First-principles data

| Crystal | Space group | Case | Functional | Remark | Result | lab value |
|---|---|---|---|---|---|---|
| CoPt2 | Cmcm | (001) surface, 7.6 Å film | LDA | - | work function Φ 5.4 eV | - |
| zinc-blende GaP | F-43m | Se substituting for Ga, 12.5% Se | MVS | - | computed energy gap between occupied and unoccupied states 0.000 eV | - |
| AlCuV | P4/nmm | tantalum replacing vanadium (Ta_V), 1 out of 8 | r2SCAN | - | substitutional energy 0.6 eV | - |
| Pd12In3Sn | P4/mmm | - | r²SCAN+SOC | - | density of states within about 0.4 eV of the Fermi energy 0.667 states/eV per atom | - |
| BiCaPd (110) | F-43m | 11.8 Å thick film | WC | - | density of states within about 0.2 eV of the Fermi energy 0.626 states/eV per atom | - |
| Ca2N2Sr (11-20) | P-3m1 | 5.9 Å thick film | r²SCAN+rVV10 | - | CBM depth below vacuum 2.3 eV | - |
| CuFe2Sc5 | Fmmm | neutral antisite scandium on the copper sublattice (ScCu), 32-atom supercell | vdW-DF-C09 | - | density of states within about 0.4 eV of the Fermi energy 1.274 states/eV per atom; spin polarization near EF -18.10 %; cell spin magnetic moment 5.784 μ_B; largest local spin magnetic moment μ_spin 1.362 μ_B | - |
| Ba2CrO6Zr | Fm-3m | indium replacing chromium (InCr), 1 out of 4 | PBEsol | - | substitutional energy 2.5 eV | - |
| Ni3Si2Sr | P6_3/mmc | neutral interstitial boron atom (B_i), 36-atom supercell | PBEsol | - | density of states within about 0.4 eV of the Fermi energy 0.505 states/eV per atom | - |
| Al4ScTa2 | I4/mmm | zirconium replacing tantalum (ZrTa), 1 out of 8 | r2SCAN | - | a 6.778 Å; cell length c 5.456 Å; average distance from the dopant site to its 10 nearest neighbors 2.834 Å; volume change per atom 1.426 % | - |
| Fr2Se2Zn | Ibam | - | r2SCAN | - | computed largest energy gap near the Fermi level 2.247 eV; computed energy gap between occupied and unoccupied states 2.247 eV | - |
| Au5Cu4Ga2 | C2/m | (100) surface, 12.8 Å film | r2SCAN | - | density of states within about 0.2 eV of the Fermi energy 0.310 states/eV per atom | - |
| AsB6P5 | Cm | neutral phosphorus monovacancy (VP) (site 4 of 5), 24-atom supercell | r²SCAN+rVV10 | - | cell spin magnetic moment 1 μ_B; largest local spin magnetic moment μ_spin 0.340 μ_B | - |
| AgAs4Ba2Cu3 | P-4m2 | neutral arsenic monovacancy (VAs) (site 1 of 3), 30-atom cell, μi = μi(pure element) | r2SCAN | - | energy of formation 0.7 eV | - |
| MnNi2Al3 | - | (110) film, about 8 Å thick, with Zn for the outermost Al | PBEsol | - | work function Φ 4.8 eV | - |
| Nb5Pd4Au | P4/mmm | (110) surface, 5.9 Å film | LDA | - | work function Φ 4.3 eV | - |
| H3LiMg | R-3 | - | r2SCAN | doubtful | orientationally averaged effective hole mass (harmonic average) 1.200 m0 | - |
| Cs2Al2As2O9 | P-1 | Ge substituting for As, 1 in 4 | r²SCAN+rVV10 | - | cell spin magnetic moment 1 μ_B; largest local spin magnetic moment μ_spin 0.654 μ_B | - |
| AgGa2Sc8 (110) | C2/m | 4.4 Å thick film | r2SCAN | - | surface formation energy 1.2 J/m2 | - |
| CSi3Sn | Cm | - | PBEsol | - | density of states within about 0.4 eV of the Fermi energy 0.278 states/eV per atom | - |
| AlLa2Mg (110) | P4/mmm | 10.7 Å thick film | r2SCAN | - | average nearest-neighbor distance ⟨dNN⟩ 3.279 Å; film thickness (nucleus to nucleus) 8.363 Å; shortest interatomic distance d_min 3.179 Å | - |
| CoIr2Mo | I4/mmm | neutral antisite iridium on the molybdenum sublattice (IrMo), 32-atom cell, μi = μi(pure element) | PBEsol | - | energy of formation 0.9 eV | - |
| Ag3BaTe3 | R-3 | neutral silver monovacancy (VAg), 28-atom cell, μi = μi(pure element) | r2SCAN | - | energy of formation 1.1 eV | - |
| KNaLiLaI6 | R3 | - | r2SCAN | - | average volume per atom 42 Å3/atom | - |
| Co2Ge2PdPt | P4mm | aluminum replacing germanium (AlGe) (next to 4 Co, 1 Pd and 4 Pt), 1 out of 8 | r2SCAN | - | substitutional energy -1.0 eV | - |
| AgBaIn6 | P4/mmm | palladium replacing silver (PdAg), 1 out of 4 | r2SCAN | - | a 4.959 Å; cell length c 8.969 Å; average distance from the dopant site to its 8 nearest neighbors 2.821 Å; volume change per atom -1.143 % | - |
| EuCa2SnPb3 | C2/c | - | r2SCAN | - | computed electronic band gap 0.0 eV | - |
| P2Ru3Ti | Pmc2_1 | neutral antisite ruthenium on the phosphorus sublattice (RuP) (next to 8 Ru and 1 Ti), 24-atom cell, μi = μi(pure element) | PET-MAD-S 1.6 (machine-learned potential) | - | energy of formation 3.5 eV | - |
| vacancy-ordered double perovskite Cl6Rb2Zr | - | - | HSE06 | - | average volume per atom 31 Å3/atom | volume = 29.29 Å³/atom (diffraction) |
| AuGe4Pt3Sr2 | P-4m2 | silver replacing gold (AgAu), 1 out of 4 | PBEsol | - | density of states within about 0.4 eV of the Fermi energy 0.448 states/eV per atom | - |
| CuMnSeTe | Cm | neutral antisite selenium on the tellurium sublattice (SeTe), 32-atom cell, μi = μi(pure element) | r2SCAN | doubtful: it includes the strain energy of another functional's geometry | energy of formation -0.6 eV | - |
| Au4Ba3Sr | Im-3m | neutral strontium interstitial (Sr_i), 32-atom cell, μi = μi(pure element) | PBEsol | - | energy of formation 2.5 eV | - |